crystal, space group, method, remark, result, measured
La₆OsBi₂, "P6̄2m, hexagonal", r²SCAN+rVV10, -, largest atomic magnetic moment 0.37 Bohr magnetons; saturation magnetization 0.16 T; absolute DOS spin polarization at E_F 23 %; FM stabilisation energy against the most favourable competing order 56 meV per magnetic atom, -
Eu₂FeP₂, "Ibam, orthorhombic", r2SCAN, the magnetic order is undecided, largest atomic magnetic moment 6.72 Bohr magnetons; saturation magnetization 0.00 T; absolute DOS spin polarization at E_F 0.0 %; FM stabilisation energy against the most favourable competing order -20 meV per magnetic atom, -
NaMnF4, C2/m, r2SCAN, the magnetic order is undecided, largest atomic magnetic moment 3.21 Bohr magnetons; saturation magnetization 0.60 T; FM stabilisation energy against the most favourable competing order 0.0 meV per magnetic atom, "NaMnF4 (P21/c): ordered moment 3.5 μB (for Mn, 4 K, neutron powder diffraction)"
MnOF, "C2/m, monoclinic", r²SCAN+U, -, largest atomic magnetic moment 3.35 Bohr magnetons; saturation magnetization 0.00 T; FM stabilisation energy against the most favourable competing order -36 meV per magnetic atom, -
EuPdSi, "P2₁3, cubic", r2SCAN, -, largest atomic magnetic moment 6.80 Bohr magnetons; saturation magnetization 1.22 T; absolute DOS spin polarization at E_F 61 %; FM stabilisation energy against the most favourable competing order 1 meV per magnetic atom, -
Gd₂RhAs₂, "P6₃/mmc, hexagonal", r2SCAN, -, largest atomic magnetic moment 7.04 Bohr magnetons; saturation magnetization 0.00 T; absolute DOS spin polarization at E_F 0.0 %; FM stabilisation energy against the most favourable competing order -6 meV per magnetic atom, -
knebelite (MnFeSiO₄), -, r²SCAN+U, -, largest atomic magnetic moment 4.25 Bohr magnetons; saturation magnetization 0.00 T; FM stabilisation energy against the most favourable competing order -22 meV per magnetic atom, -
Fe₅Be₂Si₃, "R3̄m, rhombohedral", r2SCAN, -, largest atomic magnetic moment 1.28 Bohr magnetons; saturation magnetization 0.27 T; absolute DOS spin polarization at E_F 61 %; FM stabilisation energy against the most favourable competing order 8 meV per magnetic atom, -
CoMn₃O₄, "Cmmm, orthorhombic", r²SCAN+U, -, largest atomic magnetic moment 4.24 Bohr magnetons; saturation magnetization 0.00 T; FM stabilisation energy against the most favourable competing order -66 meV per magnetic atom, -
CuFeSe2, I-42d, r2SCAN, -, largest atomic magnetic moment 3.43 Bohr magnetons; saturation magnetization 0.00 T, -
Ca₃TlAs, "Cmcm, orthorhombic", r2SCAN, -, largest atomic magnetic moment 0.21 Bohr magnetons; saturation magnetization 0.00 T; absolute DOS spin polarization at E_F 0.0 %; FM stabilisation energy against the most favourable competing order -28.3 meV per magnetic atom, -
U₅C₂PS₂, "R3m, rhombohedral", r2SCAN, the magnetic order is undecided, largest atomic magnetic moment 2.13 Bohr magnetons; saturation magnetization 0.15 T; absolute DOS spin polarization at E_F 22 %; FM stabilisation energy against the most favourable competing order -11 meV per magnetic atom, -